Simulation summary

MS-B86bl run on Al₂InP₃ (space group P3m1, no. 156) finished: cell volume per atom = 23 Å^3/atom
DFT-LDA run on Co5Pd (space group P-3m1) finished: density of states within about 0.2 eV of the Fermi energy = 1.160 states/eV per atom, spin polarisation in the vicinity of the Fermi level = -70.63 %, largest atomic spin magnetic moment = 1.698 μB
BLYP run on CaAu₂Ga₃ (space group P6/mmm, no. 191) finished: cell volume per atom = 22 Å^3/atom
rVV10 run on InSb₃STe₅ (space group Pm, no. 6) finished: cell volume per atom = 32 Å^3/atom
PET-MAD-S 1.6 (machine-learned potential) run on zincblende magnesium selenide finished: cell volume per atom = 26 Å^3/atom
SevenNet-l3i5 (machine-learned potential) run on LiLaTe2 (space group R-3m) finished: K_0 = 29 GPa
rVV10 run on MoVTe₄ (space group P6̄m2, no. 187), uniaxial strain ε = -3% along [11̄00] finished: cell volume per atom = 26 Å^3/atom
PET-OMAD-S (machine-learned potential) run on Sr₃Bi₂O₈ (space group R3̄m, no. 166) (remark: without LO-TO splitting) finished: maximum zone-center phonon frequency (no LO-TO splitting) = 711 1/cm
DFT-LDA run on MgPt₆Pd (space group Fm3̄m, no. 225) finished: cell volume per atom = 15 Å^3/atom
WC run on HfTaB₂ (space group Amm2, no. 38) finished: density of states within about 0.2 eV of the Fermi energy = 0.315 states/eV per atom, average Fermi velocity = 5.656 10⁵ m/s
GGA-PBEsol run on La2YScO6 (space group P1) finished: static dielectric constant ε_0 = 17
r²SCAN+SOC run on Nb2Ta (space group C2/m), +0.5% uniaxial strain along [100] finished: cell volume per atom = 18 Å^3/atom
MACE-MPA-0 (machine-learned potential) run on Y₂Hf₂RuIr₃ (space group I4mm, no. 107) finished: cell volume per atom = 19 Å^3/atom
PET-OMat-S (machine-learned potential) run on RbKNaP (space group P6₃mc, no. 186) (remark: without LO-TO splitting) finished: maximum zone-center phonon frequency (no LO-TO splitting) = 168 1/cm
GW (G0W0@HSE06) run on GaAl₂As₂P (space group Cm, no. 8) finished: computed bandgap energy = 2.3 eV
GGA-PBEsol run on PtCo2Si2 (space group P4/mbm) finished: elastic stiffness constant C33 = 426.1 GPa, elastic stiffness constant C44 = 70.63 GPa, Poisson's ratio (Voigt–Reuss–Hill average) = 0.339, longitudinal acoustic velocity (polycrystalline average) = 5.858 km s⁻¹, transverse elastic wave velocity in the polycrystal = 2.891 km s⁻¹, Debye characteristic temperature from elastic data = 427.0 K
sX-LDA run on Hf₂N₂S (space group Immm, no. 71), uniaxial strain ε = -3.6% along [010] finished: computed bandgap energy = 2.7 eV
r²SCAN run on Ga2GeS (space group I-42d) finished: computed minimum direct energy gap = 1.182 eV
HISS+SOC run on WMoRuCu (space group Pmm2) finished: computed bandgap energy = 0.0 eV
PBEsol+D3(BJ) run on RbAu3S2 (space group P-3m1), on the lattice of RbAu3Se2 (remark: doubtful: it relaxed to a cell whose proportions differ from the given one's by over 8%) finished: computed bandgap energy = 1.2 eV
HSE run on Ga₂AlBP₄ (space group P3m1, no. 156) finished: softest optical mode frequency at q = 0 (negative if unstable) = 73.24 1/cm
r²SCAN+rVV10 run on Zn₆SeSTe₄ (space group I222, no. 23) finished: directional harmonic mean hole mass ⟨1/m_h*⟩⁻¹ = 0.336 mₑ
r²SCAN run on ZrMoN (space group P4/nmm, no. 129), pressure: 8 GPa finished: cell volume per atom = 13 Å^3/atom
HSE run on In₄GaP₃Sb₂ (space group Imm2, no. 44) finished: computed bandgap energy = 0.4 eV
HSE run on LiYAuGa (space group F4̄3m, no. 216) finished: cell volume per atom = 20 Å^3/atom
HSE run on B2 NiMn (space group Pm-3m), +4.5% uniaxial strain along [001] finished: cell volume per atom = 13 Å^3/atom; vs experiment: unstrained NiMn (Pm-3m): volume = 13.23 Å³/atom (diffraction)
GGA-PBEsol run on SrYB2O6 (space group R-3) finished: cell volume per atom = 13 Å^3/atom
r²SCAN run on Cs2PoCl6 (space group Fm-3m) finished: cell volume per atom = 34 Å^3/atom
HSE run on CrVO4-type indium vanadate, shear strain of +2.25% between the [010] and [001] directions finished: mean NN distance = 1.766 angstrom, shortest O–neighbor distance in the first coordination shell = 1.642 angstrom, longest O bond length in the first coordination shell = 1.766 angstrom
PET-OMat-S (machine-learned potential) run on CuAl₃ (space group P4/nmm, no. 129) finished: cell volume per atom = 15 Å^3/atom
r²SCAN run on MgAg₂Zn (space group Fm3̄m, no. 225) finished: density of states within about 0.2 eV of the Fermi energy = 0.245 states/eV per atom, average Fermi velocity = 14.15 10⁵ m/s
rVV10 run on ScAlGe (space group I4/mmm, no. 139) (remark: doubtful: it includes the strain energy of another functional's geometry) finished: E_f = -0.5 eV atom⁻¹